Computed values

compound	symmetry	method	mean atomic volume [A^3/atom]	experimental value
monoclinic ordered Hf0.5Ti0.5O2	C2	MACE-MPA-0 (machine-learned potential)	13.1	-
tetragonal Mg12CdAgIn2	I4/mmm	MACE-MPA-0 (machine-learned potential)	21.9	-
Ga6P2NAs3	P31m	r2SCAN meta-GGA	19.6	-
orthorhombic SnPb2SiCGe3	Amm2	r2SCAN meta-GGA	24.7	-
chlorargyrite (AgCl)	-	GFN1-xTB (tight binding)	21.7	volume 21.33 Å³/atom (diffraction)
monoclinic HfTiZrNbO8	P2	DFT (PBE)	13.5	-
orthorhombic CoCuAl2	Pmn21	MACE-MPA-0 (machine-learned potential)	12.5	-
defect chalcopyrite CdGa2Se4	I-4	LAK	27.4	volume 25.28 Å³/atom (diffraction)
Ge2BiSbTe5	Cm	MACE-MPA-0 (machine-learned potential)	33.0	-
monoclinic Ga3Al2As2P3	Cm	DFT-LDA	20.8	-
Cu4Al	R-3m	DFT (PBE)	12.7	-
monoclinic ZrTiSiGe	P21/m	PET-MAD-S 1.6 (machine-learned potential)	16.9	-
cubic Ca4SiIBr3	P-43m	DFT-LDA	35.1	-
cubic VMn	Pm-3m	DFT-LDA	11.1	volume 12.19 Å³/atom (diffraction)
tetragonal CaPd2Si2	I4/mmm	DFT-LDA	16.6	-
monoclinic NaLiNb2Br12	Pc	PET-OMat-S+D3(BJ) (machine-learned potential)	28.9	-